DFT results

crystal	space group	functional	result	measured
Heusler MnPd₂Sb	-	PBEsol	lattice constant a 6.367 Å; crystal density 10.03 g/cm3; average nearest-neighbor distance ⟨dNN⟩ 2.757 Å; shortest bond length from Mn to its first coordination sphere 2.757 Å; longest Mn–X distance (X = first-shell neighbor) 2.757 Å	a = 6.424 Å (polycrystal, X-ray diffraction)
tetragonal LaBi₂O₄Cl	P4/mmm, tetragonal	PBEsol	lattice constant a 3.934 Å; cell parameter along the c axis 9.006 Å; crystal density 7.819 g/cm3; average nearest-neighbor distance ⟨dNN⟩ 2.414 Å; shortest bond length from La to its first coordination sphere 2.476 Å; longest La–X distance (X = first-shell neighbor) 2.476 Å	a = 3.955, c = 9.127 Å (X-ray and neutron powder diffraction)